Formula & Space group & Case & Method & Remark & Result & experimental value \\
\hline
tetragonal intermetallic PtPd$_2$ (001) & I4/mmm & 11.9-Å-thick slab & PW91 & doubtful: it includes the strain energy of another functional's geometry & E$_{surf}$ 1.53 J/m² & - \\
monoclinic Li$_2$O$_6$Si$_2$Zn & P2 & - & MACE-MPA-0 (machine-learned potential) & - & isotropic shear modulus μ (Hill approximation) 38.83 GPa; polycrystalline Young's modulus (Hill) 102.2 GPa; ω$_{max}$(Γ) of the simulation cell 1031 cm^-1; isotropic Poisson ratio (VRH) 0.316; isotropic aggregate V$_P$ 7.323 km s⁻¹; shear sound speed (polycrystalline) 3.795 km s⁻¹ & - \\
GeS$_2$-II (110) & - & 9.8-Å-thick slab & HSE06@PBE & - & calculated E$_g$ (direct) 3.101 eV & - \\
tetragonal ordered Sc$_{0.5}$Al$_{0.5}$N (001) & I4$_1$/amd & 8.3-Å-thick slab & BLYP & - & E$_{vac}$ − E$_{CBM}$ 2.08 eV & - \\
cubic ordered Al$_{0.75}$In$_{0.25}$ & Pm-3m & - & PBE & - & bulk modulus B$_0$ 58 GPa & - \\
rhombohedral ordered In$_{0.5}$Ga$_{0.5}$AlO$_3$ & R3 & point defect $\mathrm{Sn_{Al}}$ (site 2 of 2), substitution level 1/8 & PBE & - & unit cell dimension a 5.151 Å; lattice constant c 13.68 Å; mean distance between the dopant and its 6 nearest neighbours 2.132 Å; per-atom volume change ΔV/V$_0$ 3.506 % & - \\
cubic niobium oxide NbO (110) & Pm-3m & 10.9-Å-thick slab & PBE & - & calculated bandgap 0.00 eV & bulk NbO (Pm-3m): band gap = 0 eV (a metal, no gap) \\
hexagonal CHf$_2$N$_3$Ta$_2$ & P-6m2 & point defect $\mathrm{Mo_{Hf}}$, substitution level 1/8 & PET-MAD-S 1.6 (machine-learned potential) & - & substitutional energy 2.42 eV & - \\
ordered Hf$_{0.75}$Zr$_{0.25}$Se$_{1.25}$S$_{0.75}$ & - & two-dimensional (2D) nanosheet & PBEsol & doubtful: it includes the strain energy of another functional's geometry & enthalpy of mixing from the two-dimensional end members Hf$_3$ZrS$_8$ and Hf$_3$ZrSe$_8$ of the same structure type -0.190 meV atom⁻¹ & - \\
monoclinic ordered Cd$_{0.5}$Zn$_{0.5}$O (010) & Cm & 8.5-Å-thick slab & HSE06 & - & IP 6.73 eV & - \\
monoclinic O$_2$Si (010) & Cc & 4.4-Å-thick slab & HSE06@PBE & - & calculated E$_g$ (direct) 7.320 eV & bulk O2Si (P42/mnm): optical gap = 8.75 eV (single crystal, 290 K, optical absorption threshold) \\
NaCl-type BaTe (110) & - & 17.5-Å-thick slab & PBE & - & E$_{surf}$ 0.50 J/m² & - \\
cubic BaO$_3$Ti & Pm-3m & - & optB88-vdW & - & atomic volume 12.9 Å³ per atom & volume = 12.86 Å³/atom (diffraction) \\
α-Co$_2$Si (001) & - & 3.5-Å-thick slab & CHGNet 0.3.0 (machine-learned potential) & - & E$_{surf}$ 1.96 J/m² & - \\
tetragonal ordered HgSe$_{0.8}$Te$_{0.2}$ (100) & I-4m2 & 8.8-Å-thick slab & r2SCAN & - & calculated E$_g$ (direct) 0.743 eV & - \\
rhombohedral ordered Mg$_{0.5}$Zn$_{0.5}$O & R3m & point defect $\mathrm{Mn_{Zn}}$, substitution level 1/7 & r2SCAN & doubtful & calculated largest gap near E$_F$ 0.961 eV & Mg0.5Zn0.5O (alloy): band gap = 4.5 eV (film) \\